Simulation summary

According to DFT (PBEsol), AlSF (space group P42/mmc) has a magnetic moment per atom of 0.00 μB/atom.
At the r2SCAN meta-GGA level, La4Ti26N39 (space group P-1, no. 2) shows an atomic volume of 12.4 Å³/atom.
At the r2SCAN meta-GGA level, In2O2(CO3) (space group Pbam) shows an atomic volume of 12.5 Å³/atom.
At the r2SCAN+rVV10 level, Sn2Se3 (space group P2_1/m, no. 11) shows a B0 of 29 GPa.
According to r2SCAN+U+rVV10, Cu23O12 (space group P-3m1, no. 164) has an enthalpy of formation of -0.55 eV atom⁻¹.
According to r2SCAN meta-GGA, RbKBa5Nb8O26 (space group P2/m, no. 10) has a magnetic moment per atom of 0.00 μB/atom.
At the r2SCAN+rVV10 level, Ba3SiO (space group Pnma) shows an atomic volume of 30.4 Å³/atom.
At the r2SCAN+rVV10 level, MoN2H2 (space group R3m, no. 160) shows an enthalpy of formation of -0.57 eV atom⁻¹.
At the r2SCAN meta-GGA level, a (010)-oriented Li3FeN2 surface (space group Ibam, no. 72) (remark: may be polar) shows a surface energy per unit area of 1.42 J m-2.
At the r2SCAN meta-GGA level, Y2FeGaO6 (space group P31m, no. 157) shows an atomic volume of 12.4 Å³/atom.
According to r2SCAN meta-GGA, Sc4AsSe4 (space group I4/m) has a B0 of 67 GPa.
In the lab, Ta (P42/mnm) shows a Young's modulus of 188 GPa (film, nanoindentation). In the lab, Ta (bcc, Im-3m) shows a shear modulus of 69.2 GPa (polycrystal, 298 K). At the r2SCAN meta-GGA level, beta-Ta (space group P42/mnm) shows a G of 66 GPa and a Young modulus of 178 GPa.
At the r2SCAN meta-GGA level, Cs3BiV2O8 (space group P-3m1, no. 164) shows a D_calc of 5.06 g/cc, a formation energy ΔEcp relative to the most competing phases of -5 meV atom⁻¹ and an atomization energy per atom of 4.90 eV atom⁻¹.
At the r2SCAN meta-GGA level, NaSrCaInO4 (space group P2/m) shows an enthalpy of formation of -2.44 eV atom⁻¹.
According to r2SCAN meta-GGA, Li2Y14SnSi15 (space group Pmm2, no. 25) has an enthalpy of formation of -0.81 eV atom⁻¹.
At the the study of adsorption in BEEF-vdW (on RPBE's structures) level, a (110)-oriented Ti2CN surface (space group P4/nmm, no. 129) (slab: large) shows a standard deviation of the hydrogen adsorption energy over the BEEF-vdW ensemble of 0.10 eV.
According to r2SCAN+rVV10, KNd12Co12Si12 (space group Cmmm) has a G of 23 GPa and a Young modulus of 56 GPa.
At the r2SCAN meta-GGA level, the (110) surface of Pb2Pd2O7 (space group Fd-3m) shows a workfunction of 5.57 eV.
According to r2SCAN meta-GGA, Zr5TiNi6BAs5 (space group P2_1/m, no. 11) has a calculated electronic band gap of 0.00 eV.
According to r2SCAN meta-GGA, SnB2O4 (space group Ama2, no. 40) has a B0 of 158 GPa.
At the r2SCAN+rVV10 level, AlTa2CS2 (space group P6_3/mmc, no. 194) shows an enthalpy of formation of -0.72 eV atom⁻¹.
According to r2SCAN meta-GGA, Ba3Cu3AuSi2 (space group P-62m, no. 189) has an atomic volume of 25.8 Å³/atom.
In experiments on KSbO3 (R-3), the volume is 15.11 Å³/atom (diffraction). At the r2SCAN+rVV10 level, KSbO3 (space group Pm-3m) shows an atomic volume of 12.3 Å³/atom.
According to r2SCAN meta-GGA, SrIr4Ge4 (space group P4/mmm, no. 123) has a magnetic moment per atom of 0.00 μB/atom.